First-principles data

CuMnO2 in C2/m
functional: vdW-DF3-opt2
spin moment of Mn: 3.07 μB
experiment: ordered moment 3.03 μB (for Mn, roughly, at 4 K, by neutron diffraction, on a powder)

Heusler Ru2MnGa in Fm-3m
functional: PBE
spin moment of Mn: 2.55 μB

CdI2-type manganese(II) iodide
functional: r2SCAN+D3
remark: D3 may have made this false
spin moment of Mn: 4.54 μB
experiment: ordered moment 4.6 μB (CdI2 type, for Mn, helimagnetic phase)

BaMn2As2 in I4/mmm
functional: B3LYP
spin moment of Mn: 4.17 μB
experiment: ordered moment 3.88 μB (tetragonal ThCr2Si2-type, for Mn, 10 K, neutron powder diffraction)

B20 MnSi in P213
functional: vdW-DF3-opt2
spin moment of Mn: 0.94 μB
experiment: ordered moment 0.4 μB (cubic B20, for Mn, 0 K)

Heusler Mn2VGa in Fm-3m
functional: BLYP
spin moment of Mn: 1.42 μB
spin moment of V: 0.81 μB
experiment: ordered moment 1.28 μB (for Mn, with roughly 8% anti-site disorder, at 6 K, by neutron diffraction), ordered moment 0.71 μB (for V, 295 K, neutron diffraction at room temperature)

Cu2MnAl Heusler alloy in Fm-3m
functional: r2SCANh
spin moment of Mn: 3.88 μB
experiment: ordered moment 3.7 μB (for Mn, 77 K, neutron diffraction)

barium manganite (BaMnO3) in P6_3mc
functional: r2SCAN+D4
spin moment of Mn: 2.38 μB
experiment: BaMnO3 (hexagonal, P63/mmc): ordered moment 3 μB (for Mn, 1.8 K)